Simulation summary

Formula  Space group  System  experiment  Method  Remark  Computed minimum direct energy gap [eV]
trigonal Zr$_{3}$Sr$_{2}$BaO$_{9}$  No. 164  -  -  HSE06  -  5.078
tetragonal ordered Hf$_{0.5}$Zr$_{0.5}$O$_{2}$  No. 115  -  -  HSE06@PBE  -  6.337
BiSbSeTe2  Pm  +1.5% shear strain between [010] and [100]  -  HSE06@PBE  doubtful: the gap is so narrow that the bands may be crossed or inverted  0.146
Ga4PAs3  Cm  -  Ga4PAs3 (alloy, F-43m): band gap 1.72 eV (film, photoluminescence)  AM05  -  0.400